## HfSeH2 (#160), -0.75% biaxial strain in the (0001) plane
BLYP results
mean atomic volume: 12.5 Å3/atom

## CrC2 (P6422)
PET-OMat-S (machine-learned potential) results
mean atomic volume: 7.2 Å3/atom

## CuPt-ordered InAlP2 (R3m), -3% biaxial strain in the (0001) plane
GGA-PBEsol results
mean atomic volume: 21.9 Å3/atom

## LaYO4 (#1)
MS0 results
mean atomic volume: 14.2 Å3/atom

## AgNi2VS4 (P-42m)
r2SCAN+rVV10 results
mean atomic volume: 20.1 Å3/atom

## BaPdO3 (#194)
OFR2 results
mean atomic volume: 14.5 Å3/atom

## indium sesquioxide (#12), -3% uniaxial strain along [100]
r2SCAN+D4 results
mean atomic volume: 12.1 Å3/atom
observed: unstrained In2O3 (R-3c): volume 12.61 Å³/atom (diffraction)

## Nb2W3Al (#166)
GGA-PBEsol results
mean atomic volume: 16.6 Å3/atom

## ordered Zn0.5Cd0.5S (#123)
r2SCAN+D4 results
mean atomic volume: 18.2 Å3/atom

## Ag2SnF6 (#162)
PET-MAD-S 1.6 (machine-learned potential) results
mean atomic volume: 15.4 Å3/atom

## Nb3C2P (P63/mmc)
revTPSS results
mean atomic volume: 12.6 Å3/atom

## WRu (#2)
r²SCAN results
mean atomic volume: 14.7 Å3/atom

## ZrNbMoPd (F-43m)
SCAN results
mean atomic volume: 17.3 Å3/atom

## RhCdIn (#74)
r²SCAN results
mean atomic volume: 20.9 Å3/atom

## ZnInGaTe2Se2 (#5)
PBEsol+U+D3(BJ)-ATM results
mean atomic volume: 27.0 Å3/atom

## CsInW2O8 (#164)
PBE0 results
mean atomic volume: 20.9 Å3/atom